Computed values

Within PET-OMat-S (machine-learned potential), cubic ErNiAs (F-43m) (remark: without LO-TO splitting) is found to have a highest zone-center phonon of 190 cm-1. Within r2SCAN+rVV10, monoclinic AlInN2 (P2_1/m) is found to have a density of states within about 0.2 eV of the Fermi level of 0.189 states/eV per atom. Within DFT-HSE06, LuNb2Al4 (I4/mmm) (+2% biaxial strain in the (001) plane) is found to have a computed band gap of 0.00 eV. Within SevenNet-0+D3(BJ) (machine-learned potential), rhombohedral NaScS2 (R-3m) (-3% uniaxial strain along [11-20]) is found to have a volume of 19.1 Å³/atom. face-centered cubic platinum was studied in EAM (force field), where its bulk modulus equals 284 GPa. Measurements on it find a bulk modulus of 278.3 GPa (300 K). La2CrRu3P4 (P-4m2) was studied in WC, where its magnetic moment equals 0.24 μB/atom. Within DFT-PBEsol, orthorhombic MoCo3 (Pmmn) is found to have a volume of 11.1 Å³/atom. Experimentally, MoCo3 (P63/mmc) has a volume of 11.69 Å³/atom (diffraction). Within DFT-PBEsol, tetragonal La2Ni3MnSi4 (P-4m2) is found to have a density of states within about 0.2 eV of the Fermi level of 0.609 states/eV per atom, a spin polarisation near the Fermi level of 12.26 %, a shear modulus (Hill average) of 65.77 GPa, a Young's modulus (Hill average) of 166.0 GPa, an elastic constant C11 of 212.3 GPa and an elastic constant C12 of 46.85 GPa. monoclinic C3H4I2O2 (P2_1/c) (at 1 GPa) was studied in HSE06+D3, where its lattice constant a equals 12.58 Å, its lattice constant b equals 6.413 Å, its lattice constant c equals 8.568 Å, its density equals 3.201 g/cm³, its mean distance to the nearest neighbour equals 1.290 Å and its shortest distance from I to its first shell of neighbours equals 2.126 Å. MoWSi4 (P4/nmm) (-1% biaxial strain in the (001) plane) was studied in DFT-HSE06, where its computed band gap equals 0.00 eV. Within DFT-PBEsol, hexagonal Mn3Se4 (P6_3/m) is found to have a magnetic moment of 1.21 μB/atom. orthorhombic Co5Pb (Cmmm) (spins ferromagnetic) was studied in DFT-r2SCAN (remark: doubtful: it relaxed to a cell whose proportions differ from the given one's by over 8%), where its magnetic moment equals 1.51 μB/atom.